orthorhombic ordered CsK0.5Rb0.5Se0.75S0.25 in Fmm2
functional: r2SCAN
volume: 44.7 Å3/atom

orthorhombic Ag3 La4 Pd2 Zn3 in Fmm2
functional: r2SCAN
electronic density of states near the Fermi level (within about 0.4 eV): 0.680 states/eV per atom

Mn3Pt in Pm-3m, +1% biaxial strain in the (110) plane
functional: MVS
electronic density of states near the Fermi level (within about 0.2 eV): 0.808 states/eV per atom
avg. Fermi velocity v_F: 3.439 10⁵ m/s
spin polarization near E_F: -33.41 %
maximum local spin moment: 3.483 μB
observed: Mn3Pt (Pm-3m): ordered moment 3 μB (for Mn, give or take 0.3, at 77 K, by neutron diffraction, on a powder)

CrCo2 in P63/mmc
functional: PBEsol+SOC
electronic density of states near the Fermi level (within about 0.2 eV): 1.101 states/eV per atom

tetragonal Al3 Cu2 in I4/mmm, at 4 GPa
functional: HISS
volume: 13.7 Å3/atom

Ga4NPAs2 in P-4m2
functional: PBEsol
computed band gap: 0.00 eV

monoclinic ordered Hf0.5Zr0.5O2 in Pc
functional: MACE-MPA-0 (machine-learned potential)
volume: 12.0 Å3/atom

rhombohedral Al4 Co1 in R-3m
functional: PBEsol+DMFT
largest persistent d-electron local moment in the paramagnet: 0.347 μB
largest equal-time local magnetic moment of any d shell: 1.388 μB
mass enhancement m*/m: 1.494

CdBe2S2Se in Imm2, +1.6% uniaxial strain along [100], other dimensions held
functional: WC
computed band gap: 1.81 eV

Ti3In2Al in P4/mmm, on the lattice of Sc3In2Al
functional: PBEsol
phonon-induced electrical resistivity parallel to the basal plane at room temperature: 36.93 uOhm cm
ρ_c (phonon-limited, 300 K): 121.1 uOhm cm
total EPC strength λ: 0.441
mean free path of electrons at room temperature: 3.030 nm

rhombohedral BiFeO3 in R3c, -2% (0001) biaxial strain
functional: PBEsol0
volume: 11.8 Å3/atom
observed: unstrained BiFeO3 (R3c): volume 12.36 Å³/atom (296 K, diffraction)

monoclinic Cu1 Mo1 Nb1 Ru1 in P2/m
functional: PBEsol
bulk modulus: 242 GPa